Simulation summary

As measured, Mg (P63/mmc) has a volume of 23.79 Å³/atom (diffraction).
Q: What does GGA-PBEsol give for hcp Mg?
A: The average volume per atom is 22.5 Å³ per atom.

When CuAl2 (I4/mcm) is measured, the volume is 14.96 Å³/atom (diffraction).
Q: What does r²SCAN give for CuAl2 [P4/mmm, no. 123]?
A: The average volume per atom is 15.9 Å³ per atom.

Q: What does MACE-MPA-0 (machine-learned potential) give for D022 TiAl3 [I4/mmm]?
A: The average volume per atom is 15.6 Å³ per atom.

Q: What does Stillinger-Weber (force field) give for Cd2TeS [P-4m2]?
A: The average volume per atom is 29.1 Å³ per atom.

In the lab, Ag (Fm-3m) shows a volume of 17.06 Å³/atom (diffraction).
Q: What does PET-MAD-S 1.6 (machine-learned potential) give for Ag [Im-3m, no. 229]?
A: The average volume per atom is 17.6 Å³ per atom.

Q: What does DFT-LDA give for Au2AgSn [P-6m2, no. 187]?
A: The average volume per atom is 20.6 Å³ per atom.

In experiments on CaS (Fm-3m), the volume is 23.03 Å³/atom (diffraction).
Q: What does GGA-PBE give for rock-salt CaS?
A: The average volume per atom is 23.3 Å³ per atom.

Experimentally, unstrained LaAl2Ge2 (P-3m1) has a volume of 22.43 Å³/atom (diffraction).
Task: estimate the GGA-PBE result for LaAl2Ge2 [P-3m1] (+1% uniaxial strain along [0001]).
Answer: average volume per atom 23.1 Å³ per atom